DFT results

Experimentally, Te (P3121) has an electron affinity of 4.6 eV. GGA-PBE predicts that the (0001) facet of trigonal Te in P3121, trigonal (thickness t = 5.9 Å) has an electron affinity χ of 4.79 eV. r²SCAN predicts that the (1 1 1) facet of L12 Pd3Fe (thickness t = 4.4 Å) has a vacuum work function of 4.97 eV. Experimentally, WMoS2Se2 (alloy, P63/mmc) has an optical gap of 1.74 eV (nanostructure, UV-Vis absorbance). PBE+D3(BJ) gives WMoS2Se2 in Cm, monoclinic a calculated bandgap of 0.74 eV. LDA gives cadmium nickel titanium telluride (CdNiTiTe4) in R3m, rhombohedral a volume of 23.6 Å³/atom. GGA-PBE gives Y2Al2GeSi in C2/m, monoclinic a cell length a of 15.50 Å, a unit-cell parameter b of 4.036 Å, a c-axis length of 10.40 Å and a conventional unit cell angle β of 132.1 degrees. PBE+D3(BJ) predicts that a germanium substitutional on nitrogen (site 5 of 6) in indium gallium aluminum nitride (In2Ga3AlN6) in P3m1, trigonal (16.7% Ge doping) has a calculated highest occupied to lowest unoccupied eigenvalue gap of 0.000 eV. LDA gives the (10-10) surface of WN in P63mc (5.1 Å film) a surface formation energy of 1.72 J/m2. PW91 predicts that a carbon substitutional on nitrogen (site 1 of 2) in scandium gallium nitride (Sc2GaN3) in Immm, orthorhombic (1 in every 15 substituted) (remark: doubtful) has a M_tot per cell of 0.188 μ_B and a largest local spin magnetic moment μ_spin of 0.070 μ_B. GGA-PBEsol predicts that a cadmium substitutional on gallium in zinc-blende GaBi (1 in every 16 substituted) has a cell length a of 6.341 Å, a mean dopant–neighbour distance over the 4 closest atoms of 2.825 Å and a ΔV/V (per-atom volumes) of 0.372 %. GGA-PBE predicts that the (100) surface of W3GeSi5 in Fmm2 (9.1 Å film) (remark: doubtful: it includes the strain energy of another functional's geometry) has a surface formation energy of 2.15 J/m2. revPBE gives the (1 1 0) facet of 3C-SiC in F-43m, cubic (13.9 Å thick hydrogen-passivated film) (remark: doubtful: it includes the strain energy of another functional's geometry) a γ (relative to bulk and molecular H2) of -0.105 J/m2. r²SCAN predicts that the (1 0 0) facet of cobalt carbide (Co2C) in Pnnm, orthorhombic (thickness t = 4.3 Å) has a magnetization M of 0.64 μ_B/atom. SevenNet-0 (machine-learned potential) predicts that Sb substituting for As in In3P2As in I-4m2 (1 in 5) has a substitution energy E_sub of 0.49 eV. r²SCAN gives FeGa3 intermetallic in P42/mnm, tetragonal a calculated bandgap of 0.61 eV. PBE0@PBE gives the (11-20) facet of indium aluminum nitride (InAlN2) in P3m1, trigonal (thickness t = 4.9 Å) an electron affinity χ of 3.78 eV. LDA gives VW3 intermetallic in Cmmm, orthorhombic (remark: doubtful: it includes the strain energy of another functional's geometry) a formation enthalpy of -0.04 eV/atom.